Sc3InN4 [R-3m, #166] (-1% isotropic strain within the (0001) plane) was studied in DFT (PBEsol), where its lattice strain perpendicular to the (0001) planes equals 0.515 %. Within DFT-LDA, CsNS [Amm2, #38] is found to have a volume of 23.4 Å³/atom. Ta3S4 [C2/m, #12] (+2% strain along [100], no Poisson relaxation) was studied in PET-OMat-S (machine-learned potential), where its strain energy equals 3.798 meV/atom and its σ_uniaxial (tensile > 0) equals 3.369 GPa. Within DFT (PBEsol), YSc4N5 [I4/m, #87] is found to have a lowest Γ-point phonon frequency excluding acoustic modes (imaginary reported as negative) of 204.2 cm^-1. In the lab, InPS4 (I-4) shows a volume of 23.87 Å³/atom (diffraction). Within SevenNet-0 (machine-learned potential), InPS4 [I-4, #82] is found to have a volume of 25.7 Å³/atom. As measured, WO3 (P21/c) has a smallest direct gap of 3.5 eV (direct optical gap, photoelectrochemical). Within GW (G0W0 from PBE), h-tungsten trioxide [P6/mmm, #191] is found to have a calculated Eg (direct) of 1.912 eV. Within DFT (PBE), As2SiO5 [Cmc21] is found to have a volume of 14.1 Å³/atom. Sc4V3As3 [P63mc, #186] was studied in DFT (PBE), where its formation enthalpy equals -0.49 eV per atom. Within DFT (PBE), Cs4I3Br [Im-3m, #229] (at 3 gigapascals) is found to have a lowest Γ-point phonon frequency excluding acoustic modes (imaginary reported as negative) of 34.51 cm^-1, a relative permittivity εr (electronic contribution, averaged over directions) of 3.559, a static refractive index n(0) averaged over directions of 1.887 and an optical anisotropy Δn (ne − no) of 0.000. NaSrP [P-62m, #189] (-1% isotropic strain within the (0001) plane) was studied in DFT (PBE), where its lattice constant a equals 7.622 Å, its c-axis length equals 4.519 Å, its ρ_calc equals 3.103 g/cm^3, its ⟨dNN⟩ equals 3.006 Å, its shortest Na–neighbor distance in the first coordination shell equals 2.916 Å and its largest Na–ligand distance in the first coordination shell equals 3.559 Å. Within GFN1-xTB (tight binding), CaF2-type nickel disilicide (uniaxial [001] strain of +3%) (remark: without LO-TO splitting) is found to have a maximum zone-center phonon frequency (no LO-TO splitting) of 207 cm^-1. Within DFT (PBE), Ge5SiN8 [R-3m, #166] (-1.5% isotropic strain within the (0001) plane) is found to have a volume of 9.7 Å³/atom.